GW (G0W0@r2SCAN) gives scheelite-type CaMoO₄ (#88) (start: r²SCAN) a calculated VBM–CBM gap of 5.71 eV. In the lab, it shows a band gap of 4.5 eV (tetragonal scheelite, single crystal, optical absorption).

GW (G0W0@r2SCAN) predicts that chalcopyrite MgSiP₂ (#122) has a calculated VBM–CBM gap of 2.34 eV. When MgSiP2 (I-42d) is measured, the band gap is 2.03 eV (chalcopyrite, 298 K, pseudodirect, E perpendicular to c, photoconductivity).

r2SCAN gives O8 Si2 V3 (#64) a calculated VBM–CBM gap of 0.44 eV.

HSE06 gives CdZnSe2 (P-4m2) a calculated VBM–CBM gap of 1.77 eV. Measurements on CdZnSe2 (alloy, F-43m) find a band gap of 2.1 eV (experimental value quoted from Adachi's 2009 compilation).

HSE06 gives Ag1 Cu1 Sn1 Te3 (#9) a calculated VBM–CBM gap of 0.23 eV.

r2SCANh predicts that Sc2Ti2O7 (C2/c) has a calculated VBM–CBM gap of 4.20 eV.

r2SCAN+rVV10 predicts that Ge2 Ta1 (#180) has a calculated VBM–CBM gap of 0.00 eV. Experimentally, it has a band gap of 0 eV (C40, a metal, no gap).

HSE06 predicts that Ir1 O6 Sc2 (#136) has a calculated VBM–CBM gap of 1.52 eV.

DD-RSH-CAM with spin-orbit coupling gives half-Heusler TiPtSn (#216) a calculated VBM–CBM gap of 1.05 eV.

G0W0 with spin-orbit coupling gives Mg1 O4 Te1 (#60) a calculated VBM–CBM gap of 4.95 eV.

r2SCAN+rVV10 predicts that ordered In₀.₁₂₅Ga₀.₈₇₅As (#216) has a calculated VBM–CBM gap of 0.74 eV.

r2SCANh predicts that Cu2 S2 Se1 Sn1 (#36) has a calculated VBM–CBM gap of 0.59 eV.

HSE06 predicts that ordered Mg₀.₅Zn₀.₅S (#122) has a calculated VBM–CBM gap of 3.88 eV.

HSE06 predicts that Ba2 O3 Zn1 (#15) has a calculated VBM–CBM gap of 4.44 eV.

r2SCAN gives Cu2 Nd2 Tl1 (#127) (no spin) (remark: 4f levels left out) a calculated VBM–CBM gap of 0.00 eV.

PBE0 gives Ba1 Lu2 O4 (#62) a calculated VBM–CBM gap of 5.46 eV.